DFT results

Within r²SCAN+rVV10, SnOS in P2/m is found to have a mean atomic volume of 17 Å3/atom.

Ir2WO7 in Pmmm was studied in r²SCAN+rVV10, where its mean atomic volume equals 13 Å3/atom.

When SbCNS3F6 (P-1) is measured, the volume is 16.53 Å³/atom (173 K, diffraction). Within r²SCAN+rVV10, SbCNS3F6 in P-1 is found to have a mean atomic volume of 16 Å3/atom.

BaZn4O5 in I-4 was studied in r2SCAN, where its mean atomic volume equals 14 Å3/atom.

Within r²SCAN+U, Cu3SnO5 in P212121 is found to have a mean atomic volume of 11 Å3/atom.

Within r²SCAN+rVV10, Bi2GeS5 in C2/m is found to have a mean atomic volume of 24 Å3/atom.

Sc3Co4Pd2In2Sn in Immm was studied in r2SCAN, where its mean atomic volume equals 16 Å3/atom.

Within r2SCAN, Ag2TiWO6 in Imma (no spin) is found to have a mean atomic volume of 13 Å3/atom.

Within r2SCAN, Ta2V6Fe4Ru12ZnGe7 in F-43m is found to have a mean atomic volume of 13 Å3/atom.

Within r2SCAN, In5AlO4 in P-3m1 is found to have a mean atomic volume of 17 Å3/atom.

Within r2SCAN, CrAgGe2 in Pmm2 is found to have a mean atomic volume of 19 Å3/atom.

Within r²SCAN+rVV10, iridium diphosphide in P21/c is found to have a mean atomic volume of 15 Å3/atom.